Simulation summary

Pb3C2Ge (P3m1), at 6 GPa | DFT-PBEsol | density of states within about 0.4 eV of the Fermi level: 0.229 states/eV per atom
ceria (CeO2) (Fm-3m) | DFT (LDA) (remark: without LO-TO splitting) | highest zone-center phonon: 445 cm-1 [experiment: highest zone-centre phonon = 464 cm⁻¹ (cubic fluorite, ceramic, 300 K, Raman scattering)]
Ru4GeSi (P-6m2), at 6 GPa | DFT-PBEsol (remark: doubtful) | magnetic moment: 0.00 μB/atom
Y2O3 (R-3c) | DFT-PBEsol | static dielectric constant: 15.7 [experiment: Y2O3 (cubic, Ia-3): static permittivity = 15]
Ba3Sc2S6 (I4/mmm) | DFT-PBE | electron effective mass: 1.00 m_e
MnZn3 (P4/mmm) | PET-OMat-S (machine-learned potential) (remark: doubtful) | volume: 12.9 Å³/atom [experiment: MnZn3 (Pm-3m): volume = 14.38 Å³/atom (diffraction)]
LuGaAl2O6 (R3), biaxial ε∥ = +1.2%, (10-10) plane | PBE+D3 | electron effective mass: 0.35 m_e
MgSc2V2Cd (Cmmm), biaxial ε∥ = +0.8%, (001) plane | WC | density of states within about 0.2 eV of the Fermi level: 0.659 states/eV per atom
B1 BaS | LAK | volume: 33.9 Å³/atom [experiment: volume = 32.58 Å³/atom (diffraction)]
Ti3VO8 (Cm), biaxial ε∥ = -0.5%, (001) plane | MACE-MPA-0 (machine-learned potential) | energy relative to the unstrained cell: 0.498 meV/atom | mean in-plane stress, positive in tension: -1.304 GPa
VO2 (Fm-3m) | DFT (LDA) | density of states within about 0.2 eV of the Fermi level: 0.635 states/eV per atom | mean Fermi velocity: 1.530 10⁵ m/s | spin polarisation near the Fermi level: 99.99 % | largest spin moment on one atom: 1.056 μB
In4SbAs3 (P3m1) | TPSS | volume: 30.9 Å³/atom
In4P2AsBi (R3m) | GFN1-xTB (tight binding) | volume: 30.2 Å³/atom
CdHgO2 (P4/mmm) | DFT-PBEsol | calculated band gap: 0.00 eV
Hf3MoN4 (Pmn2_1), +2.4% uniaxial deformation along [001], cell otherwise fixed | DFT (LDA) | mean distance to the nearest neighbour: 2.219 Å | shortest distance from Mo to its first shell of neighbours: 2.208 Å | longest distance from Mo to its first shell of neighbours: 2.290 Å
HfTaNbC3 (I4mm) | SevenNet-l3i5 (machine-learned potential) | formation energy: -0.74 eV/atom
L12 NbZn3 | DFT-PBEsol | elastic constant C44: 100.9 GPa | Poisson's ratio (Hill average): 0.257 | longitudinal speed of sound in a polycrystal: 5.495 km/s | transverse speed of sound in a polycrystal: 3.143 km/s | elastic Debye temperature: 425.5 K
Cs2CdPbF6 (Fm-3m) | PET-MAD-S 1.6 (machine-learned potential) | formation energy: -2.74 eV/atom
ZnSe2 (P6_3/mmc) | DFT (LDA) (remark: doubtful) | density of states within about 0.2 eV of the Fermi level: 0.686 states/eV per atom
CuAsBr4 (C2/m), external pressure of 1.5 GPa | HSE06+D3(BJ) | calculated smallest direct gap: 1.540 eV
W4As3Te2Br3 (Pm) | optB86b-vdW (remark: doubtful: it includes the strain energy of another functional's geometry) | formation energy: -0.01 eV/atom
wurtzite MgSe | r²SCAN+D3(BJ) | calculated smallest direct gap: 3.428 eV [experiment: MgSe (zinc blende, F-43m): band gap = 4.05 eV (300 K)]
InGaAl2O6 (Cm), biaxial ε∥ = +1.5%, (010) plane | DFT (r2SCAN) | calculated smallest direct gap: 3.370 eV
NbMoSe2S2 (P3m1), P3m1-ordered, unlike-pair fraction 40% | PBE+D3(BJ) | density of states within about 0.4 eV of the Fermi level: 0.378 states/eV per atom